ordered W0.5Mo0.5S1.5Se0.5, Sb-on-Se substitution (SbSe) in a sheet, site fraction 1/6; LDA; computed widest gap near the Fermi level 1.444 eV; computed gap between filled and empty levels 0.000 eV
RbLi2YCl6 [R-3], neutral Y vacancy, 40-atom cell; HSE; computed widest gap near the Fermi level 4.878 eV; computed gap between filled and empty levels 0.912 eV; net spin moment of the cell 3 μB; largest spin moment on one atom 0.380 μB
Cs4In2S5 [P-1]; LC-ωPBE+SOC; computed widest gap near the Fermi level 8.345 eV; computed gap between filled and empty levels 8.345 eV
Hf2Sn2S3Se5 [P3m1]; r2SCAN+D3(BJ); computed widest gap near the Fermi level 0.855 eV; computed gap between filled and empty levels 0.855 eV
SZn [P3m1], Hf-on-Zn substitution (HfZn) (site 2 of 8), site fraction 1/24; r2SCANh; computed widest gap near the Fermi level 2.593 eV; computed gap between filled and empty levels 0.267 eV; net spin moment of the cell 2 μB; largest spin moment on one atom 0.902 μB; vs measured: SZn (sphalerite, F-43m): band gap = 3.8 eV (p-type)
CeO6Ti2 [P-31m]; N12; computed widest gap near the Fermi level 1.317 eV; computed gap between filled and empty levels 1.317 eV; vs measured: CeO6Ti2 (C2/m): band gap = 2.7 eV
CsRbTe3 [Cc], Se substituting for Te (5-fold site), 1 in 18; revPBE0; computed widest gap near the Fermi level 1.797 eV; computed gap between filled and empty levels 1.797 eV
Cu2HfBr6 [R-3], neutral Cu vacancy, 36-atom cell; HSE06+D3(BJ); computed widest gap near the Fermi level 3.014 eV; computed gap between filled and empty levels 0.000 eV
gamma-InSe [R3m], Au substituting for Se (site 2 of 2), 1 in 14; LDA; computed widest gap near the Fermi level 0.402 eV; computed gap between filled and empty levels 0.000 eV; vs measured: undoped InSe (γ, R3m): band gap = 1.25 eV (single crystal, 298 K, PL peak energy, exfoliated multilayer flake about 20 nm thick, photoluminescence)
AgCl6Fr2In [Fm-3m], Br-on-Cl substitution (BrCl), site fraction 1/24; r2SCANh; computed widest gap near the Fermi level 2.292 eV; computed gap between filled and empty levels 2.292 eV
PdSeO3, P substituting for O (3-fold site) in a sheet, 1 in 18; r²SCAN; computed widest gap near the Fermi level 0.898 eV; computed gap between filled and empty levels 0.898 eV
LiO6RuSc2 [P21/c], neutral vacant Ru site (VRu), simulation box of 40 atoms; HSE (remark: not the ground state); computed widest gap near the Fermi level 0.381 eV; computed gap between filled and empty levels 0.381 eV; net spin moment of the cell 4 μB; largest spin moment on one atom 1.253 μB
ordered Cd0.75Zn0.25S [Pm], Te-on-S substitution (TeS) (site 1 of 8), 6.25% Te-doped; HSE; computed widest gap near the Fermi level 1.907 eV; computed gap between filled and empty levels 1.907 eV
ordered Mg0.375Zn0.625S0.875Se0.125 [P3m1], neutral antisite Mg on the Zn sublattice (MgZn) (site 1 of 5), simulation box of 48 atoms; HSE; computed widest gap near the Fermi level 2.976 eV; computed gap between filled and empty levels 2.976 eV
ordered GaP0.4As0.4Sb0.2 [C2], Se-on-As substitution (SeAs), site fraction 1/6; HSE; computed widest gap near the Fermi level 1.416 eV; computed gap between filled and empty levels 0.000 eV
In3GaSe3S, sheet; HISS; computed widest gap near the Fermi level 2.698 eV; computed gap between filled and empty levels 2.698 eV
Cd3MgO6Zn2 [R3], Ca-on-Mg substitution (CaMg), site fraction 1/4; PBEsol+D3(BJ); computed widest gap near the Fermi level 0.361 eV; computed gap between filled and empty levels 0.361 eV
ordered Hg0.25Zn0.75S0.25Te0.75 [P3m1], neutral vacant Te site (VTe) (next to 3 Hg and 1 Zn), simulation box of 32 atoms; r2SCAN0; computed widest gap near the Fermi level 1.307 eV; computed gap between filled and empty levels 1.307 eV
ordered In0.25Ga0.5Al0.25As [I-42m]; HSE; computed widest gap near the Fermi level 1.354 eV; computed gap between filled and empty levels 1.354 eV
stannite-type Cu2HgSe4Sn, Ag-on-Cu substitution (AgCu), site fraction 1/8; HSE; computed widest gap near the Fermi level 0.279 eV; computed gap between filled and empty levels 0.279 eV; vs measured: undoped Cu2HgSe4Sn (tetragonal, I-42m): band gap = 0.17 eV
KPO2F2 [Pnma], Ge substituting for P, 1 in 4; r²SCAN; computed widest gap near the Fermi level 4.389 eV; computed gap between filled and empty levels 0.863 eV
CaTi2O4-type Cr2MgO4, neutral vacant O site (VO) (next to 3 Cr and 2 Mg), simulation box of 42 atoms; HSE12s (remark: not the ground state); computed widest gap near the Fermi level 1.889 eV; computed gap between filled and empty levels 1.889 eV; net spin moment of the cell 36 μB; largest spin moment on one atom 2.929 μB; vs measured: Cr2MgO4 (Fd-3m): band gap = 3.1 eV (nanostructure)
ordered TiPtGe0.4Si0.6 [Imm2]; GW (G₀W₀@PBEsol); computed widest gap near the Fermi level 1.290 eV; computed gap between filled and empty levels 1.290 eV
AsNbO4 [P-1]; rVV10; computed widest gap near the Fermi level 2.587 eV; computed gap between filled and empty levels 2.587 eV
LiScC2O6 [R-3], neutral C vacancy, 30-atom cell; HSE; computed widest gap near the Fermi level 2.752 eV; computed gap between filled and empty levels 2.675 eV; net spin moment of the cell 2 μB; largest spin moment on one atom 0.660 μB
AlGa2PSb2 [P1]; HSE; computed widest gap near the Fermi level 0.935 eV; computed gap between filled and empty levels 0.935 eV
Al3GaN6Sc2 [P4mm], Co-on-Al substitution (CoAl) (site 3 of 3), site fraction 1/12; HSE; computed widest gap near the Fermi level 1.875 eV; computed gap between filled and empty levels 1.875 eV
AuF5Mg [P-1]; optB86b-vdW; computed widest gap near the Fermi level 2.611 eV; computed gap between filled and empty levels 2.249 eV
ordered InAs0.5Sb0.5 [P1], neutral vacant Sb site (VSb) (site 2 of 2), simulation box of 32 atoms; HSE; computed widest gap near the Fermi level 0.719 eV; computed gap between filled and empty levels 0.000 eV; vs measured: InAs0.5Sb0.5 (alloy, zinc blende, F-43m): band gap = 0.11 eV (film, 5 K, magneto-infrared transmission)
PtS4Sn [P3m1], neutral antisite S on the Pt sublattice (SPt), simulation box of 24 atoms; PBE0@PBE (remark: doubtful); computed widest gap near the Fermi level 1.356 eV; computed gap between filled and empty levels 1.356 eV
As2BaO8Zr [C2/m], Y-on-Ba substitution (YBa), site fraction 1/4; GGA-PBEsol; computed widest gap near the Fermi level 3.437 eV; computed gap between filled and empty levels 0.000 eV
CsCuS4 [P212121], Sb-on-S substitution (SbS) (next to 1 Cu and 1 S), site fraction 1/32; DD-r2SCANH (remark: doubtful); computed widest gap near the Fermi level 1.868 eV